Calculated properties

Ge2SSe (#26), nanosheet, 4 monolayers | PBEsol | calculated energy gap 0.78 eV [experiment: bulk Ge2SSe (alloy, Pnma): band gap = 1.38 eV (polarised absorption and photoreflectance)]
BaGe3 (#194) | PBE | calculated energy gap 0.00 eV [experiment: band gap = 0 eV (a metal, no gap)]
AuYS2 (P3m1), (11-20) surface, 8.8 Å film | r2SCAN (remark: doubtful: the cells may differ in a second way, such as a distortion that only some of them made, so their differences needn't come from the stated change) | calculated energy gap 0.93 eV
α-MgCl2 (#166) | HSE06@PBE | calculated energy gap 6.96 eV [experiment: band gap = 9.2 eV]